## jacobsite (MnFe<sub>2</sub>O<sub>4</sub>)
rev-vdW-DF2 results
atomic volume: 10.5 Å³ per atom
lab value: volume = 10.96 Å³/atom (diffraction)

## CuCd(SeO3)2 in P21/c
DFT-PBE results
atomic volume: 16.2 Å³ per atom
lab value: volume = 14.13 Å³/atom (293 K, diffraction)